Simulation summary

Compound	Symmetry	System	experimental value	Functional	Remark	Top optical phonon [cm⁻¹]
RbCd4P2Sb	R-3m, #166	-	-	GGA-PBEsol	without LO-TO splitting	267
LaMo5	P4/mmm, #123	-	-	r²SCAN	without LO-TO splitting	249
SrCaGe	F-43m, #216	-	-	DFT-LDA	without LO-TO splitting	159
C40 tungsten disilicide	-	[1-100] axis strained uniaxially by -1%	WSi2 (I4/mmm): highest zone-centre phonon 450 cm⁻¹ (film, Raman scattering)	GGA-PBEsol	without LO-TO splitting	424
Zn2PbO4	Fd-3m, #227	-	-	PBEsol+U+SOC	without LO-TO splitting	615
V5Ru	Cmmm	-0.75% biaxial strain in the (100) plane	-	GGA-PBEsol	without LO-TO splitting	314
Ca2NI	P63/mmc	at 1 GPa	-	r²SCAN	without LO-TO splitting	477
NiCu2In	P4/mmm	-	-	GGA-PBEsol	without LO-TO splitting	232
MgNb2Rh3	P4/mmm, #123	-	-	GGA-PBEsol	without LO-TO splitting	298
L12 Mn3Ge	Pm-3m, #221	[001] axis strained uniaxially by -2.4%	-	HSE	doubtful; without LO-TO splitting	230
SrCaAu2Ga2	P-3m1, #164	+1.5% strain along [1-100], no Poisson relaxation	-	GGA-PBEsol	without LO-TO splitting	206
Tl4PI	R-3m	on the lattice of Cs4PI	-	PET-OMat-S (machine-learned potential)	without LO-TO splitting	186
FeRu3Ga12	Amm2, #38	-	-	r²SCAN	without LO-TO splitting	328
ZnAlAsS	R3m, #160	+3% biaxial strain in (10-10), no Poisson relaxation	-	GGA-PBEsol	without LO-TO splitting	371
Cu10InSn	C2/m	-2.4% biaxial strain in the (010) plane, other dimensions held	-	GGA-PBEsol	without LO-TO splitting	269
TaNbMo8	Cmmm	+1% biaxial strain in the (001) plane	-	GGA-PBEsol	without LO-TO splitting	263